With r²SCAN, we obtain for CuCrSnSe4 in Imma a formation enthalpy of -0.58 eV/atom.
Calculations on Y2Si3O9 in #193 with GW (G0W0 from HSE06) yield a computed E_gap of 8.05 eV.
Calculations on Fe2Co2Al in R-3m with r²SCAN yield a bulk elastic modulus of 175 GPa.
Calculations on CrVO4-type VPO4 with r²SCAN yield a maximum atomic magnetic moment μ_max of 1.50 μ_B, a magnetization of 0.00 T and an energy by which FM order is favored over the best competing order of -32 meV per magnetic atom. As measured, it has an ordered moment of 0.8 μB (for V, at 2 K, by neutron diffraction, on a powder).
With r²SCAN, we obtain for the (4 1 1) surface of NiPt8 in #139 a surface energy per unit area of 1.84 J m-2.
With r²SCAN, we obtain for half-Heusler YNiSb a density ρ of 7.05 g/cm³, an E_compound − E_competing phases of -57 meV per atom and an atomization energy per atom of 4.76 eV/atom.
Calculations on Y2TiSnO7 in Imma with r²SCAN+rVV10 yield a shear modulus of 107 GPa and a tensile modulus of 273 GPa.
With r²SCAN, we obtain for the (0 4 1) surface of Fe2AlB2 in #65 a surface energy per unit area of 2.25 J m-2.
With isotropic Eliashberg theory in r²SCAN, we obtain for Ti2ZnGa3 in Cmmm a superconducting critical temperature T_c (isotropic Migdal–Eliashberg, r2SCAN) of 0.0 K.
With r²SCAN, we obtain for the (1 1 2) surface of Th2RuSi3 in #44 a surface energy per unit area of 1.26 J m-2.
Calculations on ordered Ba0.5Sr0.5Al2O4 in #44 with r²SCAN yield a bulk elastic modulus of 91 GPa.
Calculations on Ba4AsS2 in #63 with r²SCAN yield a density ρ of 4.40 g/cm³, an E_compound − E_competing phases of 57 meV per atom, an atomization energy per atom of 4.23 eV/atom and a Fermi-level density of states of 0.08 per eV per atom.